- AlB2N2P (space group P3m1), -3% biaxial strain in the (0001) plane: BLYP cell volume per atom 9.6 Å³ per atom
- ZnGeN$_2$ (space group R$\bar{3}$m), -1.2% biaxial strain in the (0001) plane: GGA-PBE cell volume per atom 9.8 Å³ per atom [lab value: unstrained ZnGeN2 (Pna21): volume = 11.40 Å³/atom (diffraction)]
- rock-salt YN (space group Fm$\bar{3}$m): AM05 cell volume per atom 14.4 Å³ per atom [lab value: volume = 14.65 Å³/atom (diffraction)]
- CsCl-type YTl (space group Pm-3m): r²SCAN cell volume per atom 26.9 Å³ per atom [lab value: volume = 26.39 Å³/atom (diffraction)]
- Ca3BN3 (space group P4/mmm), -1.2% biaxial strain in the (001) plane: GGA-PBEsol cell volume per atom 14.0 Å³ per atom [lab value: unstrained Ca3BN3 (P4/mmm): volume = 14.78 Å³/atom (diffraction)]
- α-Ti (space group P63/mmc): GGA-PBE cell volume per atom 17.4 Å³ per atom [lab value: volume = 17.64 Å³/atom (diffraction)]
- SnMoSe$_4$ (space group I$\bar{4}$): GGA-PBEsol cell volume per atom 29.8 Å³ per atom
- B$_2$NP (space group I$\bar{4}$2d), +1.5% biaxial strain in the (110) plane: SevenNet-0 (machine-learned potential) cell volume per atom 8.6 Å³ per atom
- rock-salt NbC, at 1.5 GPa: GGA-PBEsol cell volume per atom 11.0 Å³ per atom [lab value: NbC (Fm-3m) at ambient pressure: volume = 11.16 Å³/atom (diffraction)]
- rock-salt CaTe (space group Fm$\bar{3}$m), +2% biaxial strain in the (001) plane: PET-OMat-S (machine-learned potential) cell volume per atom 33.8 Å³ per atom [lab value: unstrained CaTe (Fm-3m): volume = 31.93 Å³/atom (diffraction)]
- α-B: GGA-PBEsol cell volume per atom 7.1 Å³ per atom [lab value: volume = 7.32 Å³/atom (diffraction)]
- wurtzite AlN (space group P6$_3$mc): GGA-PBE cell volume per atom 10.6 Å³ per atom [lab value: volume = 10.43 Å³/atom (diffraction)]